According to r2SCAN+rVV10, 6R-TaS₂ (R3m) (remark: doubtful: it includes the strain energy of another functional's geometry) has an E_form of -1.26 eV/atom. As measured, TaS2 (phase not stated) has a formation enthalpy of -84.6 kcal/mol (298 K).
At the vdW-DF-cx level, orthorhombic Co₄NiAg (Amm2) (remark: doubtful: it includes the strain energy of another functional's geometry) shows an E_form of 0.24 eV/atom.
At the r2SCAN+SOC level, cubic Nb₃S (Pm3̄n) shows an E_form of -0.25 eV/atom.
According to DFT-PBEsol, Ga2AsSb (R-3m) has an E_form of -0.02 eV/atom.
At the r2SCAN-L level, tetragonal ZrNi₂SiGe (I4mm) (superlattice period 3 + 3) (remark: doubtful: it includes the strain energy of another functional's geometry) shows an E_form of -0.64 eV/atom.
At the DFT-PBEsol level, orthorhombic LaPrFe₂Ge₆ (Pmn2₁) (superlattice period 2 + 2) shows an E_form of -0.59 eV/atom.
According to TM, Ca2MgBeSb2H2 (P3m1) (1 + 1 superlattice) has an E_form of -0.55 eV/atom.
According to DFT (LDA), TiZnGa (P63/mmc) has an E_form of -0.40 eV/atom.
According to SCAN, hexagonal YInCO (P6₃mc) (remark: doubtful: it includes the strain energy of another functional's geometry) has an E_form of -1.35 eV/atom.
According to MACE-MPA-0 (machine-learned potential), cubic TaRuCoAl (F4̄3m) has an E_form of -0.55 eV/atom.
According to DFT-r2SCAN, orthorhombic ordered CrHf₀.₅Zr₀.₅TaC₃ (Pmm2) (superlattice period 1 + 1) (remark: doubtful: it includes the strain energy of another functional's geometry) has an E_form of -0.55 eV/atom.
At the DFT-r2SCAN level, Ca2PN3 (Cmc21) shows an E_form of -1.27 eV/atom.
According to RPA@PBEsol, Fe2ZnSi (P4/mmm) (remark: doubtful: it includes the strain energy of another functional's geometry) has an E_form of -0.08 eV/atom.
According to DFT-r2SCAN, monoclinic Ir₃SiGe (P2/m) (superlattice period 1 + 1) has an E_form of -0.43 eV/atom.
According to DFT-r2SCAN, orthorhombic LaGaSe₂ (Pmn2₁) has an E_form of -1.58 eV/atom.
At the DFT-HSE06 level, hexagonal YSi₂ shows an E_form of -0.54 eV/atom.
At the DFT-PBEsol level, Rb2Zn2AsP (P-6m2) (1 + 1 superlattice) shows an E_form of -0.41 eV/atom.
According to RPA@r2SCAN, tetragonal VMn₂ (I4/mmm) has an E_form of -0.11 eV/atom.
At the MS-PBEl level, monoclinic ordered Ba₀.₅Sr₀.₅Sb₂ (Pm) (superlattice period 1 + 1) (remark: doubtful: it includes the strain energy of another functional's geometry) shows an E_form of -0.72 eV/atom.
According to RPA@r2SCAN, monoclinic SrC₂ (C2/m) has an E_form of -0.23 eV/atom. In the lab, SrC2 (tetragonal, I4/mmm) shows a formation enthalpy of -84 kJ/mol, or -0.29 eV/atom.
According to AM05, tetragonal SrNi₂GaSi (P4/nmm) (remark: doubtful: it includes the strain energy of another functional's geometry) has an E_form of -0.50 eV/atom.
At the SevenNet-0 (machine-learned potential) level, orthorhombic Mg₂TiVIr₂Zn₂ (Pmn2₁) (superlattice period 2 + 2) shows an E_form of -0.36 eV/atom.
According to DFT-PBEsol, orthorhombic TaPd₃ (Pmmn) has an E_form of -0.50 eV/atom. As measured, TaPd3 (I4/mmm) has a formation enthalpy of -144.4 kJ/mol (direct synthesis calorimetry at 1473 K).
At the MACE-MPA-0 (machine-learned potential) level, orthorhombic SnPbSb₂O₄Cl₂ (Amm2) shows an E_form of -1.43 eV/atom.